Simulation summary

Within GGA-PBEsol, Cu2CdSiSSe3 (space group Cm) is found to have an incompressibility of 73 GPa.
Sc6AsN5 (space group P31m) (-0.5% biaxial strain in the (0001) plane) was studied in GGA-PBEsol, where its atomic volume equals 15.4 A^3/atom.
Within PET-MAD-S 1.6 (machine-learned potential), Hf₂Pd₃Rh (space group P4mm) is found to have a C44 of 63.50 GPa and a Poisson's ratio (Voigt–Reuss–Hill average) of 0.390.
LiNa₂PSe₄ (space group I4̄) was studied in GGA-PBEsol, where its effective mass of electrons equals 0.86 mₑ.
Within HSE06 hybrid DFT, Co₇Ni₅ (space group Pmm2) (+2% uniaxial strain along [001]) (remark: doubtful: the cell isn't fully relaxed) is found to have a DOS near E_F (about ±0.4 eV) of 0.324 states/eV per atom, a spin polarization P close to the Fermi level of -31.32 %, a maximum site-projected spin moment of 2.261 Bohr magnetons, a total energy per atom referenced to zero strain of -22.99 meV atom⁻¹ and a uniaxial stress σ (positive in tension) of 0.174 GPa.
Within BLYP, Ag₂BaSe₄Sn (space group I4̄) (remark: doubtful: it includes the strain energy of another functional's geometry) is found to have an energy difference ΔE with respect to the I4̄2m ordered configuration of 130.5 meV atom⁻¹.
Ru2Co2Ni (space group I4mm) was studied in GGA-PBEsol (remark: without LO-TO splitting), where its top zone-centre optical mode equals 247 cm^-1.
Within HSE06 hybrid DFT, BCCoSc (space group Pm) (Pm order with 100% unlike pairs) (remark: doubtful: it includes the strain energy of another functional's geometry) is found to have an E_form of -0.22 eV atom⁻¹.
C7H6N4Te3 (space group P-1) was studied in GW (G0W0 from PBEsol), where its computed energy gap equals 2.32 eV.
Within RPA@r2SCAN, monoclinic CoGe is found to have an E_form of -0.11 eV atom⁻¹.
Within r2SCAN meta-GGA, C₂HfN₅Nb₆ (space group Imm2) is found to have an atomic volume of 11.1 A^3/atom.
Within MACE-MPA-0 (machine-learned potential), AgCu8 (space group I4/mmm) is found to have an atomic volume of 12.7 A^3/atom.
S₂Ti (space group P6₃/mmc) was studied in rev-vdW-DF2, where its atomic volume equals 19.0 A^3/atom. In experiments on S2Ti (C2/m), the volume is 39.12 Å³/atom (diffraction).
As₃GaIn₂ (space group C2/m) (+2% biaxial strain in the (001) plane, other dimensions held) was studied in GGA-PBEsol, where its DOS near E_F (about ±0.4 eV) equals 0.343 states/eV per atom, its total energy per atom referenced to zero strain equals 8.618 meV atom⁻¹ and its average in-plane normal stress (+ tensile, − compressive) equals 3.112 GPa.
ordered Tl₂Cd₀.₅Hg₀.₅SiTe₄ (space group P4̄2m) was studied in evGW0@r2SCAN, where its computed energy gap equals 1.44 eV.
Within CAM-B3LYP, Cl₆FeKLu (space group P312) is found to have a maximum site-projected spin moment of 3.653 Bohr magnetons.